crystal	symmetry	system	method	remark	result	lab value
tetragonal Ga₂S₃	I4₁md	under uniaxial strain of +2% in the [001] direction, other dimensions fixed	HSE	-	computed Eg 3.6 eV	unstrained Ga2S3 (α): optical gap = 3.42 eV (77 K)
HfZrTi2Pd4Cu4Ga4	I-42m	at 5 GPa	GGA-PBEsol	-	volume per atom 14 Å3/atom	-
trigonal CdHg₂ZnS₄	P3m1	-	HSE03	-	computed Eg 0.9 eV	-
CoIr3	Pm-3m	+1.2% biaxial strain in the (001) plane	PET-OMAD-S (machine-learned potential)	-	strain energy 7.199 meV per atom; average in-plane stress (σxx + σyy)/2 (tensile > 0) 7.110 GPa	-
tetragonal Cr₂N	P4₂/mnm	-	WC	doubtful: it includes the strain energy of another functional's geometry	energy difference ΔE with respect to the P3̄1m phase 74.03 meV per atom	-
Fr9Bi2Sb	Immm	-2.25% biaxial strain in the (010) plane	HSE	-	longest Fr bond length in the first coordination shell 5.111 Å; out-of-plane strain ε⊥ for the (010) orientation 3.775 %	-
tetragonal Rb₂Cd₂SbBi	P4mm	-	GGA-PBEsol	-	elastic tensor component C44 7.78 GPa; Voigt-Reuss-Hill Poisson ratio ν_VRH 0.276; longitudinal wave velocity of the polycrystalline aggregate 2.463 km/s; transverse sound velocity vt of the polycrystalline aggregate 1.370 km/s; Debye temperature ΘD from the average sound velocity 140.0 K	-
tetragonal HfNi₂Si₂	I4/mmm	-0.75% [100] uniaxial strain	r²SCAN	-	lattice parameter c 9.638 Å; ρ 8.809 g cm⁻³; average nearest-neighbor distance 2.367 Å; minimum first-shell distance around Hf 2.864 Å; longest Hf bond length in the first coordination shell 3.055 Å; strain averaged over the two transverse directions 0.237 %	-
orthorhombic TiPd₃	Pmmn	-	WC	-	electronic DOS in a window of about ±0.2 eV centered on the Fermi energy 0.495 states/eV per atom	-
monoclinic HgCN₂	P2₁/c	at a pressure of 2 GPa	r2SCAN+rVV10	-	volume per atom 14 Å3/atom	HgCN2 (P21/c) at ambient pressure: volume = 15.25 Å³/atom (diffraction)
cubic La₂FeAlSe₆	Fm3̄m	-	r²SCAN	-	electronic DOS in a window of about ±0.2 eV centered on the Fermi energy 0.332 states/eV per atom; maximum local spin moment 3.611 Bohr magnetons	-
trigonal SrFeRuO₆	P3̄1m	-	r²SCAN	doubtful: the run may have ended in a false, metastable or unconverged electronic or spin state	electronic DOS in a window of about ±0.4 eV centered on the Fermi energy 0.420 states/eV per atom; spin polarization near the Fermi level -23.11 %	-
tetragonal LaFeSnN	P4/nmm	FM ordering	SOGGA11	-	electronic DOS in a window of about ±0.4 eV centered on the Fermi energy 0.501 states/eV per atom; spin polarization near the Fermi level -26.02 %; maximum local spin moment 2.148 Bohr magnetons	-
tetragonal BaIn₆Al₂	P4/mmm	-	r2SCAN+SOC	-	heat of formation -0.1 eV/atom	-
RbBaAs	P-62m	-	r²SCAN	-	volume per atom 37 Å3/atom	-
hexagonal FeIrAs	P6̄2m	-	rSCAN	doubtful	volume per atom 15 Å3/atom	-